Calculated properties

Within rSCAN, MnP-type FeP (Pnma) is found to have a density of states N(E) averaged over approximately EF ± 0.2 eV of 0.114 states/eV per atom and a largest atomic spin magnetic moment of 1.368 μB. Experiment gives it an ordered moment of 0.46 μB (MnP-type orthorhombic, helimagnetic, for Fe, neutron diffraction).
BaSrZr2O6 (No. 25) was studied in DFT-PBE, where its atomic volume equals 14.9 A^3/atom.
CrMoN2 (P3m1) (on the lattice of WMoN2) was studied in DFT-PBEsol (remark: doubtful), where its largest atomic spin magnetic moment equals 1.820 μB.
Within PBE+D3(BJ), 1T-TaSe2 (P-3m1) (-1.5% biaxial strain in the (0001) plane) (remark: without LO-TO splitting) is found to have a top zone-centre optical mode of 274 1/cm.
Within DFT-PBEsol, alpha-Sn is found to have a Poisson's ratio (Voigt–Reuss–Hill average) of 0.276, a Vickers hardness (empirical model) of 3.330 GPa, a longitudinal wave velocity of the polycrystalline aggregate of 3.555 km/s, a transverse acoustic velocity vT in polycrystalline form of 1.977 km/s and a Debye temperature derived from elastic moduli of 200.5 K. Experiment gives it a Debye temperature of 210 K (gray, calorimetric, low-temperature limit). Experiment gives Sn (I41/amd) a Vickers hardness of 5 kgf/mm² and a transverse speed of sound of 1.67 km/s (293 K, isotropic solid). Experiment gives Sn (beta (white tin), I41/amd) a Poisson's ratio of 0.33. Experiment gives Sn (phase not stated) a longitudinal speed of sound of 3.32 km/s (plate (bulk) velocity).
Within DFT-PBE, Hf3InN4 (No. 221) (remark: doubtful: the average over energy may be far from the value at the Fermi level itself, and can even change the other way) is found to have a density of states N(E) averaged over approximately EF ± 0.2 eV of 0.277 states/eV per atom.
CdCl2-type NiCl2 (R-3m) was studied in rev-vdW-DF2, where its atomic volume equals 19.4 A^3/atom. In experiments on it, the volume is 20.31 Å³/atom (diffraction).
Within DFT-PBEsol, HfTiGe2O8 (No. 6) (under uniaxial strain of +2.4% in the [010] direction, other dimensions fixed) is found to have a ⟨dNN⟩ of 1.822 angstrom, a d_min(O–first shell) of 1.751 angstrom and a longest O–X distance (X = first-shell neighbor) of 2.412 angstrom.
Within HSE06@PBE, SrAl2HfO6 (No. 123) (under an applied pressure of 15 GPa) is found to have a calculated E_gap of 4.02 eV.
Cd2AsCl (No. 156) (under an applied pressure of 4.5 GPa) was studied in r2SCAN+D3(BJ), where its atomic volume equals 24.5 A^3/atom.
Within GW (G0W0@PBE), Ge3Si5 (No. 25) (under biaxial strain of +1% in the (001) plane) (remark: doubtful: the step to a band edge, which was taken from another method's bands, may not hold here) is found to have a calculated E_gap of 0.68 eV.
Within DFT-PBEsol, Ca2TiGeO6 (P4/mmm) is found to have an E_form of -2.78 eV per atom.
GaAlN2 (No. 156) (P3m1 ordering, 17% unlike pairs) was studied in DFT-PBE, where its atomic volume equals 11.2 A^3/atom.
Within DFT (LDA), CsRbPb2I6 (P4/mmm) is found to have an average electron effective mass of 0.15 m₀.
Within CHGNet 0.3.0 (machine-learned potential), La2FeAlO6 (No. 148) is found to have a min. optical phonon freq. at Γ (imag. as negative) of -37.70 1/cm.
Cd2SSe (No. 8) was studied in PET-OMAD-S (machine-learned potential), where its atomic volume equals 26.4 A^3/atom.
ZrTiN2O (Cm) (+1.6% uniaxial strain along [100], other dimensions held) was studied in DFT-PBEsol, where its strain-induced change in total energy equals 2.418 meV/atom and its applied uniaxial stress (σ > 0 for tension) equals 4.780 GPa.
AlB5N4P2 (No. 156) (under an applied pressure of 0.5 GPa) was studied in rev-vdW-DF2 (remark: doubtful: the cell's symmetry or starting geometry may have kept it from a lower structure), where its ΔV/V equals -5.570 %.
Al2NP (No. 187) was studied in r2SCAN+D3(BJ), where its hole conductivity effective mass (directional harmonic mean) equals 1.394 m₀.
AgCuCoSn (Pmm2) was studied in LAK, where its density of states N(E) averaged over approximately EF ± 0.2 eV equals 0.328 states/eV per atom.
CuSn4 (No. 68) was studied in DFT (LDA), where its atomic volume equals 22.7 A^3/atom.
Within MS2, GeSc2Se2Te2 (No. 119) is found to have a calculated E_gap of 0.31 eV.
Within rigid-ion Morse (force field), Ba2ZrTiO6 (P4/mmm) (+1.5% uniaxial strain along [110]) is found to have an atomic volume of 14.0 A^3/atom.
Within DFT-PBEsol, SnGeSb2Te5 (No. 8) is found to have a d_min(Te–first shell) of 2.827 angstrom and a longest Te–X distance (X = first-shell neighbor) of 3.291 angstrom.
Within vdW-DF-cx, Pb2TiSnO6 (No. 25) (under biaxial strain of +1% in the (010) plane) is found to have a calculated direct gap Eg,dir of 1.628 eV.
B4N3P (No. 187) was studied in GFN1-xTB (tight binding) (remark: doubtful: it relaxed to a cell whose proportions differ from the given one's by over 8%), where its min. optical phonon freq. at Γ (imag. as negative) equals -738.0 1/cm.
HfTiO4 (No. 115) was studied in DFT-PBE, where its atomic volume equals 10.7 A^3/atom.
Within PET-OMat-S (machine-learned potential), La2CuVO6 (P4/mmm) is found to have a bulk modulus B0 of 164 GPa.
Within DFT (r2SCAN), L12 AgAu3 is found to have a ⟨vF⟩ of 10.71 10⁵ m/s.
Within RPBE, BaSi2 (No. 191) (under an applied pressure of 1 GPa) (remark: without LO-TO splitting) is found to have a top zone-centre optical mode of 386 1/cm. In experiments on BaSi2 (orthorhombic, Pnma), the highest zone-centre phonon is 486 cm⁻¹ (film, Raman microscopy).
Zn6SnGe (No. 25) (lattice fixed to that of Cu6SnGe) was studied in DFT-PBEsol, where its density of states N(E) averaged over approximately EF ± 0.2 eV equals 0.292 states/eV per atom.
wurtzite InSb (under biaxial strain of +2.4% in the (11-20) plane) was studied in rSCAN, where its atomic volume equals 36.5 A^3/atom. Experiment gives unstrained InSb (F-43m) a volume of 33.98 Å³/atom (diffraction).